With SevenNet-l3i5 (machine-learned potential), we obtain for neutral H at an interstitial site (H_i) in Hf3NbO8 [Pmm2] (24-atom supercell, referenced to the pure elements) a formation enthalpy of 1.19 eV.

With DFT (PBE), we obtain for the (11-20) surface plane of α-germanium telluride (film thickness 10.6 Å) a CBM depth below vacuum of 4.20 eV. In experiments on GeTe (R3m), the electron affinity is 4.2 eV (2e+20 carriers per cm³, from Al-Al2O3-GeTe junction, tunnelling).

Calculations on the (0001) surface plane of Mn3Sn [P6_3/mmc] (film thickness 4.2 Å) with r2SCAN meta-GGA (remark: doubtful: it includes the strain energy of another functional's geometry) yield a surface energy γ of 0.80 J/m^2.

Calculations on Sc6CdIn [P-6m2] with DFT (PBEsol) (remark: doubtful) yield a D(E) averaged from about 0.4 eV below to about 0.4 eV above E_F of 1.348 states/eV per atom.

Calculations on Ag replacing Cu (Ag_Cu) in Au2CuSn3 [P6_3/mcm] (Ag doping level: 25%) with DFT (PBEsol) yield a lattice constant a of 7.393 angstrom, a lattice parameter c of 5.427 angstrom, an average of the 8 shortest interatomic distances from the doping site of 2.783 angstrom and a volumetric strain based on volume per atom of 1.724 %.

With DFT (PBEsol), we obtain for TaWTi2N4 [P3m1] a lattice constant a of 2.878 angstrom and a lattice parameter c of 22.14 angstrom.

With DFT (PBE), we obtain for the (11-20) surface plane of B2AlAsSb2 [P3m1] (film thickness 7.6 Å) (remark: doubtful: it includes the strain energy of another functional's geometry) a surface energy γ of 0.83 J/m^2.

Calculations on a freestanding sheet of orthorhombic germanium monosulfide [Pnma] (2 layers thick) with HSE06@PBE yield an IP of 5.21 eV. Experimentally, GeS (orthorhombic (GeS-type, Pnma)) has an ionisation energy of 5.7 eV (photoemission).

With r2SCAN+D3(BJ), we obtain for the (11-20) surface plane of ordered Mg0.2Cd0.8Se [R3m] (film thickness 8.7 Å) an IP of 6.12 eV.

With LAK, we obtain for Al2AsBi [P3m1] (remark: doubtful: it includes the strain energy of another functional's geometry) a ΔH_f of -0.14 eV atom⁻¹.

Calculations on β-mercury sulfide [F-43m] with DFT (PBEsol) yield a lattice constant a of 5.889 angstrom, a ρ of 7.566 g/cm³, a mean nearest-neighbour (NN) spacing of 2.550 angstrom and a mean Hg–neighbor distance (4 nearest neighbors) of 2.550 angstrom. Experimentally, it has a = 5.84 Å (β, zincblende, 298 K) and a density of 7.73 g/cm³ (β (black), powder).

With r2SCAN meta-GGA, we obtain for Zr replacing Ta (Zr_Ta) in TiTaC2 [R-3m] (1 in every 8 substituted) a D(E) averaged from about 0.4 eV below to about 0.4 eV above E_F of 0.260 states/eV per atom.